Simulation summary

Q: What does vdW-DF-C09 give for trigonal FeNi2O3 (P-3m1) (remark: not the ground state)?
A: The density of states within about 0.2 eV of the Fermi energy is 1.033 states/eV per atom, the spin polarization near the Fermi level is -36.82 % and the largest single-site spin moment (m_max) is 3.518 Bohr magnetons.

Task: estimate the Tersoff (force field) result for alpha-cristobalite SiO2 (P41212) (-1% uniaxial strain along [001]).
Answer: lowest zone-centre optic mode frequency (negative when imaginary) 33.08 cm-1

Q: What does GW (G0W0@PBE) give for thortveitite-type magnesium pyroarsenate?
A: The calculated min. direct gap is 5.803 eV.

Q: What does PBE give for tetragonal PdNi3 (P4/mmm) (-3.6% strain along [110], no Poisson relaxation)?
A: The average distance from each atom to its closest neighbor is 2.478 Å, the shortest Ni nearest-neighbour distance is 2.420 Å and the first-shell Ni bond distance (max.) is 2.649 Å.

Task: estimate the LDA result for delafossite PdCoO2 (R-3m) (+2% biaxial strain in the (0001) plane, other dimensions held) (remark: doubtful).
Answer: density of states within about 0.2 eV of the Fermi energy 0.200 states/eV per atom and Fermi velocity averaged over the Fermi surface 4.287 10⁵ m/s

Task: estimate the revPBE result for tetragonal In2AsSb (P-4m2).
Answer: K0 40 GPa

Q: What does PET-OMAD-S (machine-learned potential) give for orthorhombic TiSi3O8 (Cmmm) (-2.4% biaxial strain parallel to (100))?
A: The ΔE vs. the undeformed cell is 21.47 meV/atom and the mean biaxial stress (tension positive) is -17.76 GPa.

Q: What does PBEsol give for tetragonal Ga5InN6 (P4/mmm)?
A: The second-order elastic constant C44 is 176.0 GPa, the Poisson's ratio νH in the Hill approximation is 0.240, the isotropic aggregate VP is 7.170 km s⁻¹, the transverse wave speed cT in a polycrystalline solid is 4.196 km s⁻¹ and the ΘD (elastic) is 642.1 K.

Task: estimate the PBEsol result for trigonal WMoN2 (P3m1).
Answer: atomic volume 10 Å3/atom

Q: What does TASK give for rhombohedral MgCdS2 (R-3m) (-1.5% biaxial strain parallel to (0001))?
A: The calculated energy gap is 2.8 eV.

Task: estimate the SevenNet-0 (machine-learned potential) result for hexagonal Sc2V (P-6m2).
Answer: K0 58 GPa

Experiment gives CdSe (P63mc) a volume of 28.05 Å³/atom (diffraction).
Q: What does LDA give for NaCl-type cadmium selenide?
A: The atomic volume is 21 Å3/atom.

Q: What does PBE0@PBE give for trigonal GaAlN2 (P3m1)?
A: The calculated min. direct gap is 4.380 eV.

Task: estimate the PBEsol result for beta-tellurium trioxide (+3.38% shear, axes [0001] and [11-20]).
Answer: lowest zone-centre optic mode frequency (negative when imaginary) 194.8 cm-1

Q: What does PBEsol give for W2Mo5CrN8 (Pm) (-1% uniaxial strain along [010])?
A: The first-shell Mo bond distance (max.) is 2.208 Å and the average Poisson strain is 0.238 %.

Task: estimate the HSE06 result for HfSi5N8 (F-43m).
Answer: calculated energy gap 4.5 eV